First-principles data

Formula & Space group & Case & Theory & Remark & Result & observed \\
\hline
CoAu3 & Pm-3m & neutral Co vacancy, 32-atom cell & PBEsol & - & average outward relaxation of the first-neighbor shell around the defect -0.010 Å; maximum atomic displacement in the host lattice 0.010 Å & - \\
Cd3HgZnTe5 & R3m & (11-20) surface, 4.6 Å film & PBE & - & nearest-neighbor distance averaged over all atoms 2.735 Å; slab thickness between the outermost nuclei 2.942 Å; minimum atomic pair distance r$_{min}$ 2.599 Å & - \\
Cd$_3$S$_2$Se & P$\bar{3}$m1, trigonal & (11$\bar{2}$0) facet, 7.7 Å film & r2SCAN & - & IP 5.35 eV & - \\
MgGeN2 & P3m1 & (11-20) surface, 12.8 Å film & PBE0@PBE & - & calculated minimum vertical band gap 2.632 eV & MgGeN2 (Pna21): band gap = 4.28 eV (film, optical transmittance) \\
PdCo$_3$Ge$_4$ & C2/m, monoclinic & - & PBE & - & minimum atomic pair distance r$_{min}$ 2.390 Å & - \\
Al$_3$Ga$_3$N$_5$P & P3m1, trigonal & sulfur incorporated on the nitrogen sublattice (S$_{N}$) (site 3 of 5), 1 in 15 & r2SCAN & - & length of lattice vector a 3.295 Å; c lattice constant 16.26 Å; ⟨d⟩ from the doped site to its 4 NNs 2.322 Å; lattice volume change on a per-atom basis 4.151 % & - \\
Al$_2$PAs & P3m1, trigonal & (11$\bar{2}$0) facet, 11.9 Å film & PBE & - & calculated E$_g$ 1.61 eV & - \\
TiSi2-type TiGe$_2$ & - & (010) facet, 10.7 Å film & PBEsol & - & D(E) averaged from about 0.2 eV below to about 0.2 eV above E$_F$ 0.535 states/eV per atom & - \\
NiPdGe$_2$ & Pmn2$_1$, orthorhombic & (100) facet, 3.6 Å film & PBE & - & nearest-neighbor distance averaged over all atoms 2.477 Å; slab thickness between the outermost nuclei 2.706 Å; minimum atomic pair distance r$_{min}$ 2.477 Å & - \\
Ti3W & Fm-3m & - & PBE & - & D(E) averaged from about 0.4 eV below to about 0.4 eV above E$_F$ 1.796 states/eV per atom & - \\
BiSb$_5$Te$_9$ & Cm, monoclinic & - & r2SCAN+D3(BJ)-ATM & - & calculated minimum vertical band gap 0.364 eV & - \\
In4AlAs5 & I-4m2 & - & PBEsol & - & length of lattice vector a 4.251 Å; c lattice constant 29.96 Å & - \\
costibite (CoSbS) & - & - & r2SCAN & - & D(E) averaged from about 0.2 eV below to about 0.2 eV above E$_F$ 0.082 states/eV per atom & - \\
ZnSiN$_2$ & R3m, rhombohedral & (11$\bar{2}$0) facet, 6.2 Å film & HSE06@PBE & - & calculated minimum vertical band gap 2.754 eV & - \\
CdSiNSb & P3m1, trigonal & (11$\bar{2}$0) facet, 7.8 Å film & r2SCAN & - & surface energy per unit area 0.41 J m⁻² & - \\
PtHfSe$_2$Te$_2$ & Pm, monoclinic & - & PBE+D3(BJ) & - & D(E) averaged from about 0.2 eV below to about 0.2 eV above E$_F$ 0.246 states/eV per atom & - \\
AlYScN$_3$ & P3m1, trigonal & (11$\bar{2}$0) facet, 7.9 Å film & LDA & - & conduction band minimum below the vacuum level 2.80 eV & - \\
monoclinic GaTe & C2/m, monoclinic & nanosheet, 2 layers & r2SCAN+D3(BJ) & - & cleavage energy E$_{cl}$ 0.27 J m⁻² & - \\
Zn$_2$SeTe & P3m1, trigonal & neutral selenium-on-zinc antisite defect (Se$_{Zn}$) (next to 1 Se and 3 Te), 36-atom cell & PBE0 & - & calculated widest gap in the density of states around E$_F$ 1.934 eV; calculated energy gap between occupied and unoccupied states 1.934 eV & undoped ZnSe0.5Te0.5 (alloy, F-43m): band gap = 2.12 eV \\
rock-salt CsI & - & neutral cesium vacancy (V$_{Cs}$), 32-atom cell & PBE & - & total magnetic moment per cell 0.933 μB; largest on-site spin moment 0.138 μB & - \\
Sn$_3$CuO$_4$ & I4mm, tetragonal & - & LDA & - & calculated E$_g$ 0.00 eV & - \\
ZrHfBe$_{10}$ & P6/mmm, hexagonal & - & r2SCAN & - & transverse acoustic velocity v$_T$ in polycrystalline form 5.074 km/s; Debye temperature Θ$_D$ from the average sound velocity 762.9 K & - \\
AlGa$_4$N$_5$ & Imm2, orthorhombic & - & SevenNet-0 (machine-learned potential) & - & formation energy from the elements -0.71 eV atom⁻¹ & - \\
TiSi & Cmmm & (100) surface, 9.1 Å film & PBE & - & nearest-neighbor distance averaged over all atoms 2.634 Å; slab thickness between the outermost nuclei 7.377 Å; minimum atomic pair distance r$_{min}$ 2.608 Å & - \\
hexagonal-diamond Ge & P63/mmc & (0001) surface, 13.4 Å film, hydrogen-capped & PBEsol & - & surface formation energy with respect to the bulk and H$_2$ molecules 0.303 J m⁻² & - \\
Cu$_8$Ca$_3$ & Im$\bar{3}$m, cubic & cadmium incorporated on the copper sublattice (Cd$_{Cu}$) (6-fold site), 6.25% Cd & rSCAN & - & calculated energy gap between occupied and unoccupied states 0.000 eV & - \\
Al$_5$P$_3$Sb$_2$ & R3m, rhombohedral & (11$\bar{2}$0) facet, 6.1 Å film & PBE & doubtful: the gap is so narrow that the bands may be crossed or inverted & calculated E$_g$ 0.09 eV & - \\
zinc-blende InP & F$\bar{4}$3m, cubic & (110) facet, 6.2 Å film & PBEsol & - & IP 5.21 eV & ionisation energy = 5.77 eV (single crystal, (110) face, 1x1 surface) \\
Mo$_2$TaN$_3$ & Pmm2, orthorhombic & neutral molybdenum-on-tantalum antisite defect (Mo$_{Ta}$), 24-atom cell, from the pure elements & rev-vdW-DF2 & doubtful: it includes the strain energy of another functional's geometry & defect formation enthalpy ΔH$_f$ 1.67 eV & - \\
Mo$_2$WNbS$_8$ & P1, triclinic & arsenic incorporated on the sulfur sublattice (As$_{S}$) (site 5 of 8), 1 in 24 & PBEsol & doubtful & D(E) averaged from about 0.4 eV below to about 0.4 eV above E$_F$ 0.296 states/eV per atom & - \\
WMnSi$_2$ & Amm2, orthorhombic & (010) facet, 6.0 Å film & PBEsol & doubtful & surface energy per unit area 2.90 J m⁻² & - \\
Al$_2$AsBi & R3m, rhombohedral & (11$\bar{2}$0) facet, 6.3 Å film & LDA & - & workfunction 4.97 eV & - \\